First-principles data

Q: What does rigid-ion Morse (force field) give for Rh2O3(II)-type Fe2O3 (ε_biax = -1.5% in the (100) plane)?
A: The mean atomic volume is 9 Å^3/atom.
Experiment gives unstrained Fe2O3 (R-3c) a volume of 10.04 Å³/atom (diffraction).

Task: estimate the PBE0 result for bromoform (CHBr3) in P6_3 (under an applied pressure of 2 GPa).
Answer: calculated band gap 5.7 eV

Task: estimate the PBEsol result for BaScIrO6 in P312.
Answer: mean atomic volume 15 Å^3/atom

Task: estimate the PBEsol result for Co2Ni2Cu3 in Imm2.
Answer: near-Fermi-level density of states (DOS, window half-width ≈ 0.2 eV) 1.068 states/eV per atom, DOS spin polarization near E_F -66.42 %, shear modulus (VRH average) 83.48 GPa, Hill Young's modulus E_H 220.3 GPa, largest atomic spin magnetic moment 1.666 Bohr magnetons and ν_VRH 0.320

Task: estimate the PET-MAD-S 1.6 (machine-learned potential) result for Pb2MgSn3S6 in C2/m.
Answer: mean atomic volume 25 Å^3/atom

Q: What does PBEsol give for ZrHf4Co in P4/mmm (+1.2% [001] uniaxial strain)?
A: The mean atomic volume is 19 Å^3/atom.

Task: estimate the r2SCAN result for BaCuBiS3 in P2_1/m (+0.75% [010] uniaxial strain).
Answer: total energy per atom referenced to zero strain 0.328 meV atom⁻¹ and σ (uniaxial, tension positive) 0.618 GPa

Q: What does PBEsol give for Sc3Zn4Si4 in Immm (-1.2% uniaxial strain along [010])?
A: The mean atomic volume is 16 Å^3/atom.